{"compound": "VPd2", "space_group": "Cmcm, No. 63", "method": "PBEsol", "volume per atom [Å³ per atom]": 14.0, "experiment": "VPd2 (Immm): volume = 14.18 Å³/atom (diffraction)"}
{"compound": "TaRh2Al", "space_group": "I4/mmm", "method": "r2SCAN", "volume per atom [Å³ per atom]": 14.7}
{"compound": "Sb2AsS2", "space_group": "C2/m, No. 12", "system": "at 3 GPa", "method": "rVV10", "volume per atom [Å³ per atom]": 23.8, "experiment": "Sb2AsS2 (C2/m) at ambient pressure: volume = 24.04 Å³/atom (diffraction)"}
{"compound": "HfTiPd4Al2", "space_group": "P-6m2, No. 187", "method": "PBEsol", "volume per atom [Å³ per atom]": 16.1}
{"compound": "PdCu2", "space_group": "C2/m, No. 12", "system": "-1.2% uniaxial strain along [100]", "method": "r²SCAN+D3(BJ)-ATM", "volume per atom [Å³ per atom]": 12.6}
{"compound": "Nb5Ni", "space_group": "Cmmm, No. 65", "method": "r2SCAN", "volume per atom [Å³ per atom]": 16.8, "experiment": "Nb5Ni (Fd-3m): volume = 16.44 Å³/atom (diffraction)"}
{"compound": "NbNi3", "space_group": "P6_3/mmc, No. 194", "method": "MACE-MPA-0 (machine-learned potential)", "volume per atom [Å³ per atom]": 12.4, "experiment": "NbNi3 (Pmmn): volume = 12.44 Å³/atom (diffraction)"}
{"compound": "NaLi3Be2Te2S2", "space_group": "Cm, No. 8", "method": "optPBE-vdW", "volume per atom [Å³ per atom]": 19.8}
{"compound": "Lu2S2BrI", "space_group": "Pmm2, No. 25", "method": "MACE-MPA-0+D3(BJ) (machine-learned potential)", "volume per atom [Å³ per atom]": 29.5}
{"compound": "ZrGa2Al3", "space_group": "P-4m2", "method": "PET-OMat-S (machine-learned potential)", "volume per atom [Å³ per atom]": 18.3}
{"compound": "Nb3IrNi2", "space_group": "P4/mmm, No. 123", "method": "LDA", "volume per atom [Å³ per atom]": 14.3}
{"compound": "ZrTiO4", "space_group": "Pc", "method": "r2SCAN", "volume per atom [Å³ per atom]": 11.0}
{"compound": "AlPOS3", "space_group": "P1", "method": "MACE-MPA-0 (machine-learned potential)", "volume per atom [Å³ per atom]": 21.7}
{"compound": "Ga3AlN3P", "space_group": "P3m1", "method": "PET-OMat-S (machine-learned potential)", "volume per atom [Å³ per atom]": 13.6}
{"compound": "Sn2ReMoS8", "space_group": "P3m1, No. 156", "method": "rVV10", "volume per atom [Å³ per atom]": 20.8}
{"compound": "HfPtPdCu", "space_group": "I-4m2, No. 119", "system": "+0.8% biaxial strain in the (001) plane", "method": "HSE06", "volume per atom [Å³ per atom]": 15.5}
{"compound": "InGa3Al2P6", "space_group": "P3m1", "method": "PET-OMat-S (machine-learned potential)", "volume per atom [Å³ per atom]": 21.8}
{"compound": "Ba4Mg2Sb3As", "space_group": "Cm", "method": "PBEsol", "volume per atom [Å³ per atom]": 35.7}
{"compound": "RhNiSb", "space_group": "P4/nmm, No. 129", "method": "HSE06", "volume per atom [Å³ per atom]": 15.0}
{"compound": "KNO2", "space_group": "Cm, No. 8", "method": "PBEsol", "volume per atom [Å³ per atom]": 18.4, "experiment": "volume = 18.41 Å³/atom (diffraction)"}
{"compound": "zircon-type LuPO4", "method": "PET-MAD-S 1.6+D3(BJ) (machine-learned potential)", "volume per atom [Å³ per atom]": 11.3, "experiment": "volume = 11.40 Å³/atom (diffraction)"}
{"compound": "CsNaMg2As2", "space_group": "P4mm, No. 99", "method": "MACE-MPA-0 (machine-learned potential)", "volume per atom [Å³ per atom]": 30.4}
{"compound": "KGaSe3", "space_group": "Cmc2_1, No. 36", "method": "PBEsol", "volume per atom [Å³ per atom]": 26.8}
{"compound": "Pd7In", "space_group": "Fm-3m", "method": "HSE06", "volume per atom [Å³ per atom]": 15.4}
{"compound": "Ca2Al2Se5", "space_group": "P-3m1, No. 164", "system": "+0.5% biaxial strain in the (0001) plane", "method": "rVV10", "volume per atom [Å³ per atom]": 26.7}
{"compound": "Ga5N4As", "space_group": "Imm2", "method": "r2SCAN", "volume per atom [Å³ per atom]": 13.2}
{"compound": "Sc6Ir3RuTl2", "space_group": "I4mm, No. 107", "method": "PET-OMat-S (machine-learned potential)", "volume per atom [Å³ per atom]": 19.1}
{"compound": "In4Al2AsSb5", "space_group": "P3m1, No. 156", "system": "+1% biaxial strain in the (0001) plane", "method": "PET-OMat-S (machine-learned potential)", "volume per atom [Å³ per atom]": 33.7}
{"compound": "SrCa3Ag6Ge2", "space_group": "R3m, No. 160", "method": "r²SCAN+SOC", "volume per atom [Å³ per atom]": 22.6}
{"compound": "Cs2PbZn2S4", "space_group": "C2/m, No. 12", "method": "r2SCAN", "volume per atom [Å³ per atom]": 27.9}
{"compound": "MgVN2", "space_group": "R-3m, No. 166", "method": "PBEsol", "volume per atom [Å³ per atom]": 9.0}
{"compound": "Ag2O3", "space_group": "Fdd2, No. 43", "method": "r²SCAN+D4+SOC", "volume per atom [Å³ per atom]": 12.3, "experiment": "volume = 12.36 Å³/atom (diffraction)"}